First-principles data

We ran GGA-PBEsol on Ag2 S1 Se1 Te1 [Cm, No. 8] and found that its V/N is 24.3 A^3/atom.
We ran GGA-PBEsol on CsVI3 [P63/mmc] (remark: not the ground state) and found that its V/N is 37.4 A^3/atom. Experiment gives it a volume of 38.72 Å³/atom (diffraction).